Within DFT-r2SCAN, Sc6Pt5Ag [Immm] is found to have a net magnetic moment of 0.00 μB/atom.
Cu2SiTe3 [Cc, #9] was studied in r2SCAN+rVV10, where its net magnetic moment equals 0.00 μB/atom.
Within DFT-r2SCAN, CaMg2Au [Cmcm, #63] is found to have a net magnetic moment of 0.00 μB/atom.
Within DFT-r2SCAN, Cr2Nb3O12 [P21212, #18] is found to have a net magnetic moment of 0.18 μB/atom.
Within DFT-r2SCAN, Ta11Ga4 [P2/m, #10] is found to have a net magnetic moment of 0.00 μB/atom.
Within r2SCAN+U+rVV10, NiGe(BO3)2 [R-3, #148] (remark: the magnetic order is undecided) is found to have a net magnetic moment of 0.20 μB/atom.
In8SbAs7 [F-43m, #216] was studied in DFT-r2SCAN, where its net magnetic moment equals 0.00 μB/atom.
Within r2SCANh, ZrTi15O32 [P-4m2, #115] is found to have a net magnetic moment of 0.00 μB/atom.
Within DFT-HSE06, Ag2MgSiSe4 [Pc, #7] is found to have a net magnetic moment of 0.00 μB/atom.
CaYCu [Cmcm] was studied in r2SCAN+rVV10, where its net magnetic moment equals 0.00 μB/atom.
MgZr4N5 [I4/m, #87] was studied in DFT (LDA), where its net magnetic moment equals 0.00 μB/atom.
Within DFT-r2SCAN, Lu16Bi15MoO48 [R3, #146] (remark: the magnetic order is undecided) is found to have a net magnetic moment of 0.04 μB/atom.
In11Sn4 [P42/mnm, #136] was studied in DFT-r2SCAN, where its net magnetic moment equals 0.00 μB/atom.
Within DFT (LDA), HfTi4N6 [Cmcm, #63] is found to have a net magnetic moment of 0.00 μB/atom.
Within DFT-HSE06, Ag16Al7B8AsO32 [I-4, #82] is found to have a net magnetic moment of 0.00 μB/atom.
Within DFT-r2SCAN, PtVO4 [Cmmm, #65] is found to have a net magnetic moment of 0.00 μB/atom.
TiGe [Cmcm] was studied in r2SCAN+rVV10, where its net magnetic moment equals 0.00 μB/atom.
Within DFT-r2SCAN, CaZnGe [P63/mmc, #194] is found to have a net magnetic moment of 0.00 μB/atom.
Within r2SCAN+rVV10, ScIn2Se4 [R-3m] is found to have a net magnetic moment of 0.00 μB/atom.
Within DFT-HSE06, CaBiO3 [P21/c, #14] is found to have a net magnetic moment of 0.00 μB/atom.
Sr5La5CuNi4O20 [P1, #1] was studied in DFT-r2SCAN (remark: the magnetic order is undecided), where its net magnetic moment equals 0.06 μB/atom.
Within DFT-r2SCAN, FeSc3O6 [R-3, #148] (remark: the magnetic order is undecided) is found to have a net magnetic moment of 0.00 μB/atom.
ScFe2SiC [Cmcm, #63] was studied in DFT-r2SCAN, where its net magnetic moment equals 0.00 μB/atom.
Within r2SCANh, AgAlSnS4 [P4322, #95] is found to have a net magnetic moment of 0.00 μB/atom.
Within r2SCAN+rVV10, Hg8Cd7WTe8S8 [P1, #1] is found to have a net magnetic moment of 0.00 μB/atom.
Within OFR2, ζ-Ti4N3 is found to have a net magnetic moment of 0.00 μB/atom.
Nd2ZnSi3 [P6/mmm, #191] was studied in DFT-r2SCAN (remark: 4f moments left out), where its net magnetic moment equals 0.00 μB/atom.
CrSiTe3 [R-3, #148] was studied in r2SCAN+rVV10, where its net magnetic moment equals 0.60 μB/atom. Measurements on it find a saturation moment per atom of 0.56 μB (single crystal, 2 K, vibrating sample magnetometry).
CuBC4N4 [P-43m, #215] was studied in DFT-r2SCAN, where its net magnetic moment equals 0.00 μB/atom.
Within DFT-r2SCAN, Bi8In4Nb3ReO28 [P1, #1] (remark: the magnetic order is undecided) is found to have a net magnetic moment of 0.05 μB/atom.
BaCaTi2O6 [P4/mmm, #123] was studied in DFT-HSE06, where its net magnetic moment equals 0.00 μB/atom.
Hg4TeS3 [Pmn21, #31] was studied in r2SCAN+rVV10, where its net magnetic moment equals 0.00 μB/atom.